{"compound": "Li2ZnSi3", "space_group": "P3m1", "method": "PBEsol", "DOS within ~0.2 eV of EF [states/eV per atom]": 0.201}
{"compound": "WMoSe4", "space_group": "Cc", "method": "SevenNet-l3i5+D3(BJ) (machine-learned potential)", "formation energy from the elements [eV per atom]": -0.64}
{"compound": "Ir3Pt", "space_group": "Cmmm", "system": "Zn substituting for Pt, 1 in 8", "method": "MACE-MPA-0 (machine-learned potential)", "substitutional energy [eV]": -0.60}
{"compound": "B2 TaW", "method": "EAM (force field)", "bulk elastic modulus [GPa]": 243}
{"compound": "Li4H3ZnN3", "space_group": "Imm2", "system": "Ga substituting for Zn, 1 in 4", "method": "PBEsol", "remark": "doubtful: it includes the strain energy of another functional's geometry", "substitutional energy [eV]": 1.16}
{"compound": "SiAl7", "space_group": "P4/mmm", "system": "neutral Al vacancy (site 1 of 3), cell size N_atoms = 32", "method": "r2SCAN", "DOS within ~0.4 eV of EF [states/eV per atom]": 0.385}
{"compound": "A15 V3Sn", "method": "r2SCAN", "remark": "doubtful: it includes the strain energy of another functional's geometry", "formation energy from the elements [eV per atom]": -0.12, "experiment": "formation enthalpy = -66.9 kJ/mol, or -0.173 eV/atom (cubic, 298 K)"}
{"compound": "SrPd5", "space_group": "P6/mmm", "method": "PBEsol", "mass density [g/cm³]": 9.464, "average nearest-neighbour interatomic distance [Å]": 2.745, "lattice parameter along the a axis [Å]": 5.366, "cell parameter along the c axis [Å]": 4.360, "mean nearest-neighbour (NN) distance of palladium for a coordination number of 6 [Å]": 2.676, "experiment": "density = 9.266 g/cm³ (Cu5Ca type), a = 5.411, c = 4.416 Å (Cu5Ca type, X-ray diffraction)"}
{"compound": "Si3GeSn2", "space_group": "Imm2", "method": "PET-OMat-S (machine-learned potential)", "mean atomic volume [A^3/atom]": 25.6}
{"compound": "SnGeSeTe", "space_group": "Pm", "method": "PET-OMat-S (machine-learned potential)", "remark": "doubtful: it includes the strain energy of another functional's geometry", "formation energy from the elements [eV per atom]": -0.23}
{"compound": "TiNbSi4(010)", "space_group": "Amm2", "system": "3.5 Å thick film", "method": "PBEsol", "average nearest-neighbour interatomic distance [Å]": 2.462, "distance between the top and bottom atomic planes of the slab [Å]": 3.219, "separation of the closest pair of atoms [Å]": 2.364}
{"compound": "Si2CGe(100)", "space_group": "Pmn21", "system": "8.4 Å thick film", "method": "MACE-MPA-0 (machine-learned potential)", "surface energy [J m⁻²]": 1.04}
{"compound": "Mg2Ag", "space_group": "I4/mmm", "system": "(001) surface, 15.1 Å film", "method": "WC", "remark": "doubtful: the k-mesh, or the interpolation on it, may be too coarse", "DOS within ~0.2 eV of EF [states/eV per atom]": 0.263}
{"compound": "TaC", "system": "(11-20) thin film, roughly 11 Å in thickness, outermost C sites occupied by Si", "method": "PBEsol", "DOS within ~0.2 eV of EF [states/eV per atom]": 0.775}
{"compound": "KSnAs(10-10)", "space_group": "P63mc", "system": "3.6 Å thick film", "method": "r2SCAN", "surface energy [J m⁻²]": 0.44}
{"compound": "FeB-type ZrSi", "method": "PBE", "mean atomic volume [A^3/atom]": 17.8, "experiment": "volume = 17.41 Å³/atom (diffraction)"}
{"compound": "ZrS(001)", "space_group": "P4/nmm", "system": "21.4 Å thick film", "method": "PW91", "DOS within ~0.2 eV of EF [states/eV per atom]": 0.570}
{"compound": "WPBr", "space_group": "R3m", "system": "sheet, 2 layers", "method": "PET-OMAD-S+D3(BJ) (machine-learned potential)", "cleavage energy [J m⁻²]": 1.05}
{"compound": "CsSeO4(001)", "space_group": "I41/amd", "system": "14.6 Å thick film", "method": "PBE", "electron work function [eV]": 7.32}
{"compound": "MnAs2O6", "space_group": "P-31m", "system": "neutral Mn interstitial, 27-atom cell", "method": "PBE", "largest displacement magnitude among host-lattice atoms [Å]": 0.344}
{"compound": "Sn2PtS4Se2", "space_group": "C2/m", "system": "atomically thin sheet, layer count 2", "method": "optB88-vdW", "EA [eV]": 5.24}
{"compound": "CsTaTe3", "space_group": "P63/mmc", "system": "(10-10) surface, 20.7 Å film", "method": "PBEsol", "DOS within ~0.2 eV of EF [states/eV per atom]": 0.394}
{"compound": "RbNaH2O2", "space_group": "Pm", "system": "neutral F interstitial, under +1% of biaxial strain in the (001) plane (on the ordered crystal's own axes), 36-atom cell", "method": "PBE", "largest displacement magnitude among host-lattice atoms [Å]": 1.161}
{"compound": "In2Ga2Se3Te", "space_group": "P3m1", "method": "PBE+D3(BJ)", "computed ε(lowest unoccupied) − ε(highest occupied) [eV]": 0.026}
{"compound": "ilmenite-type ZnSnO3", "method": "PBE", "formation energy from the elements [eV per atom]": -1.50}
{"compound": "ScBi2FeO6", "space_group": "R3", "system": "neutral Bi vacancy (site 2 of 2), cell size N_atoms = 30", "method": "PBE+U", "remark": "not the ground state; doubtful: the cell may not be fully relaxed", "total magnetization of the cell [μB]": 12.01, "highest spin magnetic moment among all atomic sites [μB]": 4.338}
{"compound": "2H-SnS2", "space_group": "P-3m1", "system": "atomically thin sheet, layer count 2", "method": "HSEsol", "computed minimum direct energy gap [eV]": 2.486, "experiment": "bulk SnS2 (CdI2 type, P-3m1): smallest direct gap = 2.88 eV (single crystal, forbidden direct transitions, optical absorption)"}
{"compound": "Sn2Si4C5Ge", "space_group": "Cm", "method": "r2SCAN", "DOS within ~0.4 eV of EF [states/eV per atom]": 0.054}
{"compound": "Zr5TiO6", "space_group": "P-6", "method": "PBE", "DOS within ~0.4 eV of EF [states/eV per atom]": 0.126, "mixing enthalpy with respect to P-62m TiO and P-62m ZrO [meV/atom]": 18.91}
{"compound": "TiGe2", "space_group": "Immm", "system": "(010) surface, 5.3 Å film", "method": "PBEsol", "average nearest-neighbour interatomic distance [Å]": 2.675, "distance between the top and bottom atomic planes of the slab [Å]": 3.652, "separation of the closest pair of atoms [Å]": 2.654}
{"compound": "InScZnO4", "space_group": "R3m", "system": "neutral Sc-on-Zn antisite defect, cell size N_atoms = 28", "method": "r2SCAN", "average outward displacement of the defect's nearest neighbors [Å]": -0.002, "largest displacement magnitude among host-lattice atoms [Å]": 0.216}
{"compound": "ReCoP(010)", "space_group": "Pnma", "system": "3.8 Å thick film", "method": "PW91", "DOS within ~0.2 eV of EF [states/eV per atom]": 1.229}